## V₂Nb₂CN (space group #156)
MACE-MPA-0 (machine-learned potential) results
formation energy per atom: -0.66 eV/atom

## ordered Ta₁.₅Nb₀.₅WAg (space group #25)
MACE-MPA-0 (machine-learned potential) results
remark: doubtful: it relaxed to a cell whose proportions differ from the given one's by over 8%
lowest q = 0 optical phonon frequency ν_opt (minus sign if imaginary): -31.00 cm^-1

## ordered GeS₀.₅Se₀.₅ (space group #160)
HISS+SOC results
calculated min. direct gap: 1.679 eV
expt.: GeS0.5Se0.5 (alloy, Pnma): smallest direct gap = 1.38 eV (polarised absorption and photoreflectance)

## Ba2SrGaO (space group P4/mmm)
GGA-PBEsol results
bulk elastic modulus: 38 GPa

## Ti₄CN (space group #65)
LAK results
near-Fermi-level density of states (DOS, window half-width ≈ 0.2 eV): 0.496 states/eV per atom

## HfFe₂Ge (space group #225)
GGA-PBEsol results
remark: doubtful: the gap is so narrow that the bands may be crossed or inverted
calculated electronic band gap: 0.06 eV

## sillenite Bi₁₂TiO₂₀
HSE results
volume per atom: 16.2 Å3/atom
expt.: volume = 16.09 Å³/atom (293 K, diffraction)

## AgAuSrO₂ (space group #15)
DFT-LDA results
formation energy per atom: -1.42 eV/atom

## SrPdAl (space group #189), on the lattice of SrPdIn
GGA-PBEsol results
near-Fermi-level density of states (DOS, window half-width ≈ 0.2 eV): 0.582 states/eV per atom

## PdCu (space group #166), at 9 GPa
GGA-PBEsol results
volume per atom: 12.6 Å3/atom
expt.: PdCu (Pm-3m) at ambient pressure: volume = 13.34 Å³/atom (diffraction)

## ScInSi₂O₇ (space group #74)
HSE12s results
calculated min. direct gap: 5.631 eV

## V₆AlSn (space group #200)
LDA (VWN) results
net magnetization: 0.00 μB per atom

## Nd2FeCrO6 (space group P4/mmm)
GGA-PBEsol results
near-Fermi-level density of states (DOS, window half-width ≈ 0.2 eV): 1.718 states/eV per atom
spin polarization ratio near the Fermi energy: 78.41 %
largest on-site spin moment: 3.042 μB

## PbHg2ZnSe4 (space group Pm)
SevenNet-l3i5 (machine-learned potential) results
lowest q = 0 optical phonon frequency ν_opt (minus sign if imaginary): 18.93 cm^-1

## Au₆In₂Sb (space group #12)
r²SCAN results
remark: doubtful: it relaxed to a cell whose proportions differ from the given one's by over 8%
formation energy per atom: -0.07 eV/atom

## rock-salt InP (space group #225), at 1 GPa
GFN1-xTB (tight binding) results
bulk elastic modulus: 105 GPa
expt.: InP (NaCl, Fm-3m): bulk modulus = 130 GPa (high-pressure phase, extrapolated to zero pressure, ADXD)

## BaSbTe₂F (space group #123)
GGA-PBEsol results
volume per atom: 30.7 Å3/atom

## Hf4InAl (space group Cmmm), on the lattice of Hf4InSn
r²SCAN results
near-Fermi-level density of states (DOS, window half-width ≈ 0.2 eV): 0.580 states/eV per atom

## Zr₂BAs (space group #63)
GGA-PBEsol results
volume per atom: 16.3 Å3/atom

## PtN2O2 (space group R-3m)
revTPSS results
hole effective mass mh* harmonically averaged over directions: 3.185 m₀
median of the optical transition energies: 5.142 eV

## MgTiO₃ (space group #99)
GGA-PBEsol results
remark: doubtful: it includes the strain energy of another functional's geometry
formation energy per atom: -2.78 eV/atom
expt.: MgTiO3 (R-3): formation enthalpy = -1570 kJ/mol (298 K, Kubaschewski's thermochemical tables)

## BeO (space group #136), +3% biaxial strain in the (100) plane
GGA-PBEsol results
hole effective mass mh* harmonically averaged over directions: 1.289 m₀
median of the optical transition energies: 13.32 eV
energy relative to the unstrained structure: 15.73 meV/atom
mean biaxial stress (tension positive): 11.70 GPa

## BeHgSi₂As₄ (space group #82)
r²SCAN results
remark: doubtful
effective mass of electrons: 0.28 m₀

## Co₂BiSbO₆ (space group #148), spins ferromagnetic
GGA-PBEsol results
net magnetization: 0.60 μB per atom